PET-OMat-S (machine-learned potential) gives Au1 Ge1 P1 in P3m1 a mean atomic volume of 18 Å³/atom.
DFT-PBEsol predicts that intermetallic HfIrCu in Cmcm (-0.8% (010) biaxial strain) has a mean atomic volume of 16 Å³/atom.
r²SCAN-L gives BaAg₂Ge₂ (barium silver germanide) in I4/mmm a mean atomic volume of 23 Å³/atom. In the lab, BaAg2Ge2 (I4/mmm) shows a volume of 22.42 Å³/atom (diffraction).
MACE-MPA-0+D3(BJ) (machine-learned potential) gives ordered Mg₀.₂₅Zn₀.₇₅O in P-4m2 a mean atomic volume of 12 Å³/atom.
DFT-HSE06 gives C4 Hf1 Mo1 Si2 in P3m1 (-1% (0001) biaxial strain) a mean atomic volume of 12 Å³/atom.
HSEsol predicts that orthorhombic OsB2 in Pmmn (-1% biaxial strain in the (001) plane) has a mean atomic volume of 9 Å³/atom. Experiment gives unstrained OsB2 (Pmmn) a volume of 9.18 Å³/atom (diffraction).
DFT-r2SCAN gives Hf₅Se (hafnium selenide) in C2/m a mean atomic volume of 21 Å³/atom.
PET-OMat-S+D3(BJ) (machine-learned potential) gives Ge1 S4 Sr1 Zn1 in I-4 a mean atomic volume of 23 Å³/atom.
DFT-PBEsol gives Sr₂CaInO (strontium calcium indium oxide) in P4/mmm a mean atomic volume of 26 Å³/atom.
SevenNet-l3i5 (machine-learned potential) predicts that magnesium cyanamide in P6₃/mmc (-2.4% strain applied along the [1-100] axis) has a mean atomic volume of 11 Å³/atom.
PET-OMat-S (machine-learned potential) predicts that LaAg3Ga in Cm has a mean atomic volume of 22 Å³/atom.
BEEF-vdW predicts that Au2AgAl in R-3m has a mean atomic volume of 18 Å³/atom.
DFT-r2SCAN predicts that intermetallic V₇Cr in I4/mmm has a mean atomic volume of 13 Å³/atom.
r²SCAN+SOC predicts that ordered BaS₀.₂₅Se₀.₇₅ in Cmmm (-1.2% (100) biaxial strain) has a mean atomic volume of 35 Å³/atom.
DFT-HSE06 predicts that AgAu2PSe4 in I222 (at 1.5 GPa) has a mean atomic volume of 25 Å³/atom.
HSEsol gives As3 Ga3 In1 N1 in Pm (+1% (010) biaxial strain) a mean atomic volume of 20 Å³/atom.
DFT-r2SCAN predicts that ZnBeSi2As4 in I-4 has a mean atomic volume of 20 Å³/atom.
DFT (LDA) gives HgCdSTe in R3m a mean atomic volume of 28 Å³/atom.
r²SCAN+SOC predicts that NiAs-type IrSn in P63/mmc (at 6 GPa) has a mean atomic volume of 19 Å³/atom. As measured, IrSn (P63/mmc) at ambient pressure has a volume of 19.05 Å³/atom (diffraction).
DFT-r2SCAN gives Hf1 Li1 N1 O1 in P-6m2 a mean atomic volume of 12 Å³/atom.
DFT-HSE06 predicts that yttrium dicarbide in Cmmm (remark: doubtful: the cells may differ in a second way, such as a distortion that only some of them made, so their differences needn't come from the stated change) has a mean atomic volume of 11 Å³/atom. Measurements on YC2 (I4/mmm) find a volume of 13.95 Å³/atom (diffraction).
WC gives B20 nickel monosilicide a mean atomic volume of 11 Å³/atom. As measured, NiSi (Pnma) has a volume of 12.15 Å³/atom (diffraction).
PET-OMat-S (machine-learned potential) predicts that Al2 As2 In1 N1 in Cm has a mean atomic volume of 20 Å³/atom.
HSE03+SOC gives intermetallic Ba₂IrCu in R3m (under 2 GPa pressure) a mean atomic volume of 33 Å³/atom.